With r2SCAN+D4, we obtain for orthorhombic AgBiS2 in Pnnm an atomic volume of 23.4 A^3/atom. Experimentally, AgBiS2 (P-3m1) has a volume of 22.79 Å³/atom (diffraction).
With r2SCAN, we obtain for monoclinic KOs(PO4)2 in C2/m an atomic volume of 14.1 A^3/atom.
With PBE, we obtain for hexagonal SrHgPb in P6_3mc an atomic volume of 31.6 A^3/atom.
With r2SCAN, we obtain for Cs2BiAlO4 in Pmn21 an atomic volume of 20.8 A^3/atom.
Calculations on monoclinic V2F5 in C2/c with r2SCAN+rVV10 yield an atomic volume of 11.8 A^3/atom.
Calculations on hexagonal SrRu3B2 in P6/mmm (spin-restricted) with r2SCAN yield an atomic volume of 13.6 A^3/atom.
Calculations on hexagonal AgNbSe2 in P6_3mc with r2SCAN+D4 yield an atomic volume of 20.5 A^3/atom.
With r2SCAN, we obtain for orthorhombic YRhIr2B2 in Cmmm an atomic volume of 13.3 A^3/atom.